Computed values

DFT-LDA run on TiNb3C2N2 [R3m], H_{i} (q = 0) defect, 32-atom cell finished: density of electronic states g(E) within roughly 0.4 eV on either side of the Fermi level = 0.321 states/eV per atom
r2SCAN+SOC run on Sr2CaPt6PdB2 [P-1] finished: density of electronic states g(E) within roughly 0.4 eV on either side of the Fermi level = 0.239 states/eV per atom
DFT (PBEsol) run on Y2AuCuSi2 [P-6m2], V_{Cu} (q = 0) defect, 24-atom cell finished: density of electronic states g(E) within roughly 0.4 eV on either side of the Fermi level = 0.457 states/eV per atom
HSE06+D3(BJ) run on HfVS4 [P-3m1] finished: density of electronic states g(E) within roughly 0.4 eV on either side of the Fermi level = 0.050 states/eV per atom, spin polarisation in the vicinity of the Fermi level = 59.90 %, max. atomic spin moment m_s = 1.170 μB
HSE06 hybrid DFT run on In5NAs2Sb2 [Cm] finished: density of electronic states g(E) within roughly 0.4 eV on either side of the Fermi level = 0.080 states/eV per atom
r2SCAN meta-GGA run on B1 indium arsenide, Au_{In} defect, 1 in 27 (remark: doubtful) finished: density of electronic states g(E) within roughly 0.4 eV on either side of the Fermi level = 0.435 states/eV per atom
HSE06 hybrid DFT run on YIrAsO [P4/nmm], Pt_{Ir} defect, 1 in 8 finished: density of electronic states g(E) within roughly 0.4 eV on either side of the Fermi level = 0.254 states/eV per atom
r2SCAN-L run on WV2O6 [P42/mnm] finished: density of electronic states g(E) within roughly 0.4 eV on either side of the Fermi level = 0.444 states/eV per atom, spin polarisation in the vicinity of the Fermi level = 97.36 %, max. atomic spin moment m_s = 1.746 μB [observed: ordered moment = 0.9 μB (for V, neutron powder diffraction)]
optB86b-vdW run on LaPd6Si4 [P-6m2], Al_{Si} defect (9-fold site), 1 in 12 finished: density of electronic states g(E) within roughly 0.4 eV on either side of the Fermi level = 0.437 states/eV per atom
MS1 run on HfZrSnN [P-6m2], Zr_{i} (q = 0) defect, 32-atom cell finished: density of electronic states g(E) within roughly 0.4 eV on either side of the Fermi level = 0.430 states/eV per atom
HSEsol run on Hf5Si4 [P41212], Ta substituting for Hf (6-fold site), 1 in 20 finished: density of electronic states g(E) within roughly 0.4 eV on either side of the Fermi level = 0.373 states/eV per atom
DFT (PBEsol) run on Ti2Ir [I4/mmm], Ir_{Ti} (q = 0) defect, 27-atom cell finished: density of electronic states g(E) within roughly 0.4 eV on either side of the Fermi level = 0.639 states/eV per atom
r2SCAN meta-GGA run on MoPt5 [P-62m], V_{Pt} (q = 0) defect (next to 3 Mo and 9 Pt), 36-atom cell finished: density of electronic states g(E) within roughly 0.4 eV on either side of the Fermi level = 0.973 states/eV per atom
vdW-DF2 run on TiPt6In [P4/mmm], V_{In} (q = 0) defect, 32-atom cell finished: density of electronic states g(E) within roughly 0.4 eV on either side of the Fermi level = 0.629 states/eV per atom
DFT (PBEsol) run on RbNpCuS3 [Cmcm] finished: density of electronic states g(E) within roughly 0.4 eV on either side of the Fermi level = 1.000 states/eV per atom, spin polarisation in the vicinity of the Fermi level = 99.99 %, max. atomic spin moment m_s = 2.925 μB
r2SCAN meta-GGA run on TaMnPd6 [P4/mmm] finished: density of electronic states g(E) within roughly 0.4 eV on either side of the Fermi level = 0.396 states/eV per atom, spin polarisation in the vicinity of the Fermi level = 11.48 %, max. atomic spin moment m_s = 4.367 μB